Formula & Space group & System & experiment & Theory & Remark & Calculated energy gap [eV] \\
\hline
wurtzite MgO & - & +1.6% uniaxial strain parallel to [11$\bar{2}$0] & unstrained MgO (rock-salt, Fm-3m): band gap = 7.8 eV (approximate) & HSE06@PBE & - & 4.95 \\
FeCu3Co4Mn4Ni4 & I4mm & - & - & BLYP & - & 0.00 \\
Mo$_3$WSeTe$_7$ & P3m1, no. 156 & -1.5% uniaxial strain parallel to [11$\bar{2}$0] & - & rev-vdW-DF2 & - & 0.56 \\
Al$_2$SeS & P3m1, no. 156 & (0001) in-plane biaxial strain of +4.5% & - & PBE+D3(BJ) & - & 0.95 \\
hexagonal-diamond Ge & P63/mmc & -0.8% biaxial strain in the (10-10) plane & - & optB86b-vdW & - & 0.00 \\
β-SbO$_2$ & C2/c, no. 15 & +1.6% uniaxial strain parallel to [001] & unstrained SbO2 (phase not stated): optical gap = 2.95 eV (UV spectroscopy) & AM05 & - & 2.20 \\
Zn$_3$GeO$_4$ & R3m, no. 160 & (0001) in-plane biaxial strain of +1% & - & r2SCAN+rVV10 & - & 0.52 \\
In4Ga4P5As3 & Cm & -0.8% uniaxial strain along [010] & - & HSE06 & - & 1.10 \\
SnZrPb$_2$O$_6$ & P4mm, no. 99 & - & - & SCAN & - & 2.69 \\
GaIn$_3$Se$_3$S & - & freestanding sheet & - & MS2 & - & 1.76 \\
RhRu$_5$ & P$\bar{3}$m1, no. 164 & - & - & WC & - & 0.00 \\
Cu$_6$Na$_3$K$_3$As$_4$ & Cm, no. 8 & (001) in-plane biaxial strain of -0.75% & - & PBEsol & - & 0.73 \\
wurtzite MgTe & P63mc & +2% biaxial strain in the (0001) plane, other dimensions held & unstrained MgTe (β, wurtzite, P63mc): band gap = 3.49 eV (direct) & PBE0@PBE & - & 3.57 \\
ScLaO$_3$ & P3m1, no. 156 & - & ScLaO3 (Pnma): band gap = 6.0 eV (onset of optical conductivity) & HSEsol & - & 4.15 \\
CaCu5-type Co$_5$La & P6/mmm, no. 191 & +1% uniaxial strain parallel to [1$\bar{1}$00] & - & PBEsol & - & 0.00 \\
SnPb$_4$Se$_5$ & I4/mmm, no. 139 & (001) in-plane biaxial strain of +1.2% & - & PBE & - & 0.17 \\
NbMnPSb & P3m1, no. 156 & at p = 2 GPa & - & PBEsol & - & 0.00 \\
CdInAlO4 & Imma & - & - & HSE06@PBE & - & 2.87 \\
L10 FeNi & P4/mmm, no. 123 & -0.75% uniaxial strain parallel to [001] & - & LAK & - & 0.00 \\
ScInO3 & R32 & - & - & HSE06 & - & 4.56 \\
AlScN$_2$ & R$\bar{3}$m, no. 166 & - & - & PBE & - & 0.52 \\
RePtS$_4$ & P2/m, no. 10 & at p = 1 GPa & - & rev-vdW-DF2 & - & 0.00 \\
8H-ZnS & P6$_3$mc, no. 186 & - & band gap = 3.83 eV (8H) & PBE & - & 2.20 \\
La2O3 & P6/mmm & +2% biaxial strain in the (0001) plane, other dimensions held & unstrained La2O3 (P-3m1): band gap = 6.0 eV (indirect, approximate) & PBE & - & 1.62 \\
Y$_5$LaO$_9$ & Cm, no. 8 & (001) in-plane biaxial strain of -0.8% & - & HSE06@PBE & - & 5.61 \\
HgO & P6$_3$mc, no. 186 & - & HgO (montroydite, Pnma): band gap = 1.9 eV & B3LYP & doubtful: the k-mesh, or the interpolation on it, may be too coarse & 0.47 \\
Cd$_6$S$_2$Se$_3$Te & P31m, no. 157 & +2.4% uniaxial strain parallel to [0001] & - & HSE06@PBE & - & 1.55 \\
Ca$_3$CTe & Pm$\bar{3}$m, no. 221 & -1.5% uniaxial strain parallel to [001] & - & PBE0 & - & 0.00 \\
perovskite-type NbRbO$_3$ & Amm2, no. 38 & - & - & PBEsol & - & 2.14 \\
Ti$_3$ZrN$_4$ & Cmmm, no. 65 & +3% strain along the [100] axis, no transverse cell relaxation & - & PBE & - & 0.00 \\
Sn5S8Se2 & P-3m1 & P-3m1 order with 10% unlike pairs & SnS1.6Se0.4 (alloy, P-3m1): band gap = 1.9 eV (300 K, piezoreflectance) & HSE06@PBE & - & 1.43 \\
CsGeI$_2$Br & Pmmm, no. 47 & +2% strain along the [100] axis, no transverse cell relaxation & - & PBEsol & - & 1.44 \\